Computed values

Crystal  Space group  Case  observed  Functional  Remark  Result
Cr2Pt3  #139  -  -  PET-OMat-S (machine-learned potential)  -  shear modulus (Hill average) 109.7 GPa; Young's modulus (Hill average) 283.0 GPa; elastic constant C11 450.2 GPa; elastic constant C12 81.33 GPa; elastic constant C13 160.1 GPa; elastic constant C33 319.1 GPa
ZrTiV2Si2  #99  -  -  PET-MAD-S 1.6 (machine-learned potential)  -  volume 15.4 Å³ per atom
GeSb2Te4  #160  -1% biaxial strain in the (0001) plane  -  rev-vdW-DF2  -  energy relative to the unstrained cell 1.507 meV/atom; mean in-plane stress, positive in tension -0.760 GPa
WPt2Cu  #123  -1.5% biaxial strain in the (100) plane  -  EAM (force field)  without LO-TO splitting  highest zone-center phonon 204 cm⁻¹
RuP4  C2221  -  -  SevenNet-0 (machine-learned potential)  -  bulk modulus 140 GPa
MoP  P-6m2  -1.5% biaxial strain in the (11-20) plane  unstrained MoP (P-6m2): band gap = 0 eV (a metal, no gap)  DFT-HSE06  -  calculated band gap 0.00 eV
In2S2Te  #109  -  -  DFT-r2SCAN  without LO-TO splitting  highest zone-center phonon 343 cm⁻¹
B2 PtAl  Pm-3m  -  -  DFT-PBEsol  -  volume 14.4 Å³ per atom
LaGa6Si  #123  -  -  DFT-PBEsol  -  volume 19.3 Å³ per atom
Sn4S2SeTe  P4mm  -  -  LAK  -  volume 30.9 Å³ per atom
Rb2NaLiZn2O4  Cm  -  -  DFT-HSE06  -  calculated smallest direct gap 3.309 eV
KCuH2  #12  +2% uniaxial strain along [001]  -  DFT-PBEsol  -  longest distance from H to its first shell of neighbours 1.699 Å; mean transverse strain -0.218 %
Be2CdSSe2  #36  -  -  evGW@r²SCAN  -  calculated band gap 4.34 eV
Ga3AlSb3As  #8  -  -  MACE-MPA-0 (machine-learned potential)  -  bulk modulus 51 GPa
A15 Nb3Bi  -  -  -  SCAN+rVV10  -  volume 18.8 Å³ per atom
Heusler ScCo2Sn  -  at 5 GPa  ScCo2Sn (Fm-3m) at ambient pressure: saturation moment per atom = 0.255 μB (at 4.2 or 5 K)  DFT-PBEsol  -  magnetic moment 0.26 μB per atom